1. wurtzite ZnS: PET-OMAD-S (machine-learned potential) (remark: without LO-TO splitting) maximum zone-center phonon frequency (no LO-TO splitting) 337 cm-1 [observed: ZnS (F-43m): highest zone-centre phonon = 277 cm⁻¹ (Raman scattering at room temperature)]
2. rock-salt ZrN [Fm-3m]: CHGNet 0.3.0 (machine-learned potential) (remark: without LO-TO splitting) maximum zone-center phonon frequency (no LO-TO splitting) 248 cm-1
3. ZrSnS4 [P2/m, No. 10], -1% uniaxial strain along [001]: DFT-LDA (remark: without LO-TO splitting) maximum zone-center phonon frequency (no LO-TO splitting) 339 cm-1
4. NaInSe2 [R-3m, No. 166], +2.4% uniaxial strain along [1-100], other dimensions held: DFT (PBEsol) (remark: without LO-TO splitting) maximum zone-center phonon frequency (no LO-TO splitting) 196 cm-1
5. cubic Li3Sb: optB88-vdW (remark: without LO-TO splitting) maximum zone-center phonon frequency (no LO-TO splitting) 331 cm-1
6. HfPN3 [Amm2, No. 38]: PET-MAD-S 1.6 (machine-learned potential) (remark: without LO-TO splitting) maximum zone-center phonon frequency (no LO-TO splitting) 1094 cm-1
7. HgZnSe2 [R3m]: DFT (PBE) (remark: without LO-TO splitting) maximum zone-center phonon frequency (no LO-TO splitting) 202 cm-1
8. Ti2SiGe [Pmmm]: PET-OMat-S (machine-learned potential) (remark: without LO-TO splitting) maximum zone-center phonon frequency (no LO-TO splitting) 355 cm-1
9. hcp Y [P63/mmc], +1.5% uniaxial strain along [11-20], other dimensions held: DFT (PBEsol) (remark: without LO-TO splitting) maximum zone-center phonon frequency (no LO-TO splitting) 152 cm-1
10. Ca6SnGeO2 [P4/mmm, No. 123]: PBE+D3(BJ) (remark: without LO-TO splitting) maximum zone-center phonon frequency (no LO-TO splitting) 365 cm-1
11. TiC [P3m1, No. 156]: DFT (PBE) (remark: without LO-TO splitting) maximum zone-center phonon frequency (no LO-TO splitting) 1002 cm-1
12. Li2CdGe [Fm-3m, No. 225]: DFT (PBEsol) (remark: without LO-TO splitting) maximum zone-center phonon frequency (no LO-TO splitting) 333 cm-1